Simulation summary

Within DFT-r2SCAN, Zn<sub>7</sub>Cu (Fmmm) is found to have a lattice constant a of 5.210 Å, a lattice constant b of 7.581 Å, a lattice constant c of 11.14 Å, a density of 7.869 g/cm³, a mean distance to the nearest neighbour of 2.607 Å and a shortest distance from Zn to its first shell of neighbours of 2.605 Å.
Within DFT-PBEsol, NbVF<sub>6</sub> (I4/mmm) (-1% biaxial strain in the (110) plane) is found to have a lattice constant a of 5.623 Å, a lattice constant c of 7.849 Å, a density of 3.451 g/cm³, a mean distance to the nearest neighbour of 1.973 Å, a shortest distance from Nb to its first shell of neighbours of 1.964 Å and a longest distance from Nb to its first shell of neighbours of 2.002 Å.
Within DFT-PBEsol, wolframite-type NiMoO<sub>4</sub> (spins parallel) is found to have a lattice constant a of 4.508 Å, a lattice constant b of 5.612 Å, a lattice constant c of 4.858 Å, a density of 5.909 g/cm³ and a mean distance to the nearest neighbour of 1.867 Å.
RuIn3 (P42/mnm) was studied in DFT-HSE06, where its lattice constant a equals 7.007 Å, its lattice constant c equals 7.267 Å, its density equals 8.294 g/cm³, its mean distance to the nearest neighbour equals 2.664 Å, its shortest distance from Ru to its first shell of neighbours equals 2.649 Å and its longest distance from Ru to its first shell of neighbours equals 3.079 Å. Experimentally, it has a = 7.003, c = 7.247 Å (diffraction).
NbMoS<sub>4</sub> (R3m) was studied in r2SCAN+D3(BJ), where its lattice constant a equals 3.254 Å, its lattice constant c equals 36.23 Å, its density equals 4.756 g/cm³, its mean distance to the nearest neighbour equals 2.435 Å, its shortest distance from Mo to its first shell of neighbours equals 2.418 Å and its longest distance from Mo to its first shell of neighbours equals 2.419 Å.
Cu2Sb-type MnAlGe was studied in DFT-PBEsol, where its lattice constant a equals 3.849 Å, its lattice constant c equals 5.825 Å, its density equals 5.949 g/cm³ and its mean distance to the nearest neighbour equals 2.506 Å. Experimentally, it has a = 3.914 Å and a density of 5.65 g/cm³ (tetragonal).
Within DFT-r2SCAN, Au<sub>6</sub>Al (R-3) (at 15 GPa) is found to have a lattice constant a of 11.67 Å, a lattice constant c of 2.836 Å, a density of 18.01 g/cm³, a mean distance to the nearest neighbour of 2.581 Å, a shortest distance from Au to its first shell of neighbours of 2.581 Å and a longest distance from Au to its first shell of neighbours of 2.911 Å.
Within DFT-r2SCAN, ZnS (P63mc) (-1.2% uniaxial strain along [11-20]) is found to have a lattice constant a of 3.811 Å, a lattice constant c of 43.64 Å, a density of 4.162 g/cm³, a mean distance to the nearest neighbour of 2.325 Å, a shortest distance from S to its first shell of neighbours of 2.325 Å and a longest distance from S to its first shell of neighbours of 2.336 Å. Experiment gives unstrained ZnS (phase not stated) a density of 4.102 g/cm³.